[DFT-HSE06] wurtzite HgSe [P63mc]: calculated fundamental gap including spin–orbit effects = 0.00 eV; vs experiment: HgSe (F-43m): band gap = 0.0 eV (zero-gap material)
[DFT-r2SCAN] europium gold germanide EuAuGe [Imm2]: calculated fundamental gap including spin–orbit effects = 0.00 eV
[DFT-r2SCAN] CaPtAs [P-6m2]: calculated fundamental gap including spin–orbit effects = 0.00 eV; vs experiment: CaPtAs (I41md): band gap = 0 eV (a metal, no gap)
[DFT-r2SCAN] Hf-Nb-Mn compound HfNb3Mn8 [Cm]: calculated fundamental gap including spin–orbit effects = 0.00 eV
[DFT-r2SCAN] W-Rh-Pt compound WRh4Pt4 [P1]: calculated fundamental gap including spin–orbit effects = 0.00 eV
[DFT-r2SCAN] Sr-Pt-Au-Ga compound Sr2PtAu3Ga4 [P-4m2]: calculated fundamental gap including spin–orbit effects = 0.00 eV
[DFT-HSE06] silver copper indium telluride AgCu3In4Te8 [P1]: calculated fundamental gap including spin–orbit effects = 0.75 eV
[DFT-r2SCAN] strontium platinum germanide SrPt2Ge [Pnma]: calculated fundamental gap including spin–orbit effects = 0.00 eV
[DFT-HSE06] tantalum niobium selenide TaNbSe3 [P21/m]: calculated fundamental gap including spin–orbit effects = 0.00 eV
[DFT-r2SCAN] Zr-Rh-Au compound ZrRhAu [I4mm]: calculated fundamental gap including spin–orbit effects = 0.00 eV
[DFT-r2SCAN] potassium actinium osmium oxide K3AcOs2O9 [P-3m1]: calculated fundamental gap including spin–orbit effects = 0.00 eV
[DFT-r2SCAN] palladium bismuth arsenide Pd8Bi2As [P4/mmm]: calculated fundamental gap including spin–orbit effects = 0.00 eV